Ga3Ru (space group P4_2/mnm)
functional: GGA-PBEsol
volume: 17.4 Å³/atom
lab value: volume 17.56 Å³/atom (diffraction)